high quartz (SiO₂), uniaxial strain ∥ [0001]: +2.4%, transverse dimensions constant; HSE06 hybrid DFT; calculated energy band gap 7.35 eV [expt.: unstrained SiO2 (P3221): optical gap = 9.65 eV (low-loss EELS onset)]
ReMoW₂Se₈ (Imm2), +3% (010) biaxial strain, out-of-plane dimension fixed; rev-vdW-DF2; calculated energy band gap 0.00 eV
InAlCu₄S₆ (Cm), uniaxial strain ∥ [001]: +2%, transverse dimensions constant; DFT (PBEsol); calculated energy band gap 0.00 eV
CClP (I4mm); revTPSS; calculated energy band gap 3.59 eV